In3AlP2Sb2 in Cmm2; r²SCAN; lattice constant a 8.608 Å; lattice constant b 8.688 Å; lattice constant c 6.138 Å; density 4.897 g/cm³; mean distance to the nearest neighbour 2.554 Å
Hf2S3Te in C2/m; r2SCAN+D3(BJ); lattice constant a 25.25 Å; lattice constant b 3.705 Å; lattice constant c 6.392 Å; density 6.584 g/cm³; mean distance to the nearest neighbour 2.585 Å; β of the conventional cell 101.5 °
W2Co2NiRh intermetallic in C2, -0.8% (001) biaxial strain; r²SCAN; lattice constant a 4.447 Å; lattice constant b 7.860 Å; lattice constant c 4.499 Å; density 14.31 g/cm³; mean distance to the nearest neighbour 2.558 Å; shortest distance from Co to its first shell of neighbours 2.545 Å
strontium oxide Sr4O3 in R-3m, under 4 GPa pressure; r²SCAN; lattice constant a 3.654 Å; lattice constant c 36.52 Å; density 4.701 g/cm³; mean distance from the Sr site to its first shell of neighbours 2.562 Å
potassium calcium hafnium selenide K2CaHfSe4 in P2/m; HSE; lattice constant a 7.215 Å; lattice constant b 4.073 Å; lattice constant c 7.931 Å; density 4.561 g/cm³; mean distance to the nearest neighbour 2.868 Å; β of the conventional cell 106.8 °
Ba2AlGaSn2H2 in P3m1, +2.25% uniaxial strain along [0001]; r²SCAN; lattice constant a 4.564 Å; lattice constant c 21.94 Å; density 5.125 g/cm³; mean distance to the nearest neighbour 2.216 Å; shortest distance from Sn to its first shell of neighbours 2.703 Å; longest distance from Sn to its first shell of neighbours 2.722 Å
hafnium tin selenide HfSnSe4 in P-3m1; r2SCAN+D3(BJ); lattice constant a 3.785 Å; lattice constant c 12.45 Å; density 6.594 g/cm³; mean distance to the nearest neighbour 2.686 Å; shortest distance from Sn to its first shell of neighbours 2.701 Å; longest distance from Sn to its first shell of neighbours 2.701 Å
Mn2CoNi9 intermetallic in P4/mmm; r²SCAN; lattice constant a 3.530 Å; lattice constant c 10.62 Å; density 8.745 g/cm³; mean distance to the nearest neighbour 2.477 Å
C3H7PO2 in P-1, under 3 GPa pressure; HSE06+D3; lattice constant a 5.379 Å; lattice constant b 6.177 Å; lattice constant c 7.331 Å; density 1.577 g/cm³; mean distance to the nearest neighbour 1.199 Å; shortest distance from H to its first shell of neighbours 1.085 Å
Ti9O17 in P-1, +1% biaxial strain in the (010) plane; r²SCAN; lattice constant a 5.571 Å; lattice constant b 7.098 Å; lattice constant c 14.89 Å; density 4.228 g/cm³; mean distance to the nearest neighbour 1.905 Å; shortest distance from O to its first shell of neighbours 1.832 Å; vs experimental value: Ti9O17 (P-1): a = 5.524 Å (X-ray diffraction, on the paper's own axes)
Ta4VPd intermetallic in Amm2, +3% strain applied along the [100] axis; r²SCAN; lattice constant a 3.345 Å; lattice constant b 4.596 Å; lattice constant c 13.14 Å; density 14.49 g/cm³; mean distance to the nearest neighbour 2.720 Å; shortest distance from Ta to its first shell of neighbours 2.658 Å
niobium molybdenum silicide NbMoSi in Pnma, under 15 GPa pressure; r²SCAN; lattice constant a 6.690 Å; lattice constant b 3.304 Å; lattice constant c 7.925 Å; density 8.227 g/cm³; mean distance to the nearest neighbour 2.476 Å; shortest distance from Mo to its first shell of neighbours 2.428 Å
Zn2OCl2 in Fddd, +1.5% uniaxial strain along [001]; HSE; lattice constant a 6.551 Å; lattice constant b 9.954 Å; lattice constant c 10.68 Å; density 4.151 g/cm³; mean distance to the nearest neighbour 2.179 Å; shortest distance from Cl to its first shell of neighbours 2.447 Å
antimony pentachloride (SbCl5) in P21/c, under 2 GPa pressure; r2SCAN+D3(BJ); lattice constant a 9.243 Å; lattice constant b 11.33 Å; lattice constant c 11.77 Å; density 3.397 g/cm³; mean distance to the nearest neighbour 2.358 Å; shortest distance from Cl to its first shell of neighbours 2.308 Å
Cd5Se4Te in R3m, +0.5% (11-20) biaxial strain; HSE; lattice constant a 4.414 Å; lattice constant c 54.25 Å; density 5.499 g/cm³; mean distance to the nearest neighbour 2.681 Å; shortest distance from Se to its first shell of neighbours 2.659 Å; longest distance from Se to its first shell of neighbours 2.688 Å
rubidium erbium sulfide RbErS2 in R-3m; GGA-PBEsol; lattice constant a 4.006 Å; lattice constant c 22.55 Å; density 5.035 g/cm³; mean distance to the nearest neighbour 2.861 Å; shortest distance from Er to its first shell of neighbours 2.721 Å; longest distance from Er to its first shell of neighbours 2.721 Å; vs experimental value: a = 4.026, c = 22.802 Å (293 K, diffraction)
C6H14Se5 in C2, under 3 GPa pressure; HSE06+D3; lattice constant a 11.74 Å; lattice constant b 7.420 Å; lattice constant c 8.071 Å; density 2.948 g/cm³; mean distance to the nearest neighbour 1.258 Å
BaCaMg2Bi4 intermetallic in Imma; r²SCAN; lattice constant a 6.544 Å; lattice constant b 6.596 Å; lattice constant c 24.18 Å; density 6.757 g/cm³; mean distance to the nearest neighbour 3.149 Å
cadmium aluminate (CdAl2O4) in P21/m, +2% (001) biaxial strain; r²SCAN; lattice constant a 5.675 Å; lattice constant b 3.788 Å; lattice constant c 6.903 Å; density 5.192 g/cm³; mean distance to the nearest neighbour 1.932 Å; shortest distance from Cd to its first shell of neighbours 2.181 Å
Pd3SeS5 in R3; r2SCAN+D3(BJ); lattice constant a 6.209 Å; lattice constant c 14.37 Å; density 5.798 g/cm³; mean distance to the nearest neighbour 2.405 Å; shortest distance from Se to its first shell of neighbours 2.490 Å; longest distance from Se to its first shell of neighbours 2.490 Å
Ni2AuSn2 intermetallic in P3m1; r²SCAN; lattice constant a 4.290 Å; lattice constant c 5.315 Å; density 10.81 g/cm³; mean distance to the nearest neighbour 2.581 Å
Mo4Ru6CoNi in Cm; r²SCAN; lattice constant a 26.12 Å; lattice constant b 2.721 Å; lattice constant c 4.711 Å; density 11.17 g/cm³; mean distance to the nearest neighbour 2.618 Å; β of the conventional cell 100.4 °
PdSn3 intermetallic in Pmmn; r²SCAN; lattice constant a 3.524 Å; lattice constant b 6.014 Å; lattice constant c 8.835 Å; density 8.205 g/cm³; mean distance to the nearest neighbour 2.781 Å; shortest distance from Pd to its first shell of neighbours 2.760 Å
Ti3C2O in C2/m; r²SCAN; lattice constant a 5.275 Å; lattice constant b 9.125 Å; lattice constant c 5.298 Å; density 5.073 g/cm³; mean distance to the nearest neighbour 2.116 Å; β of the conventional cell 109.5 °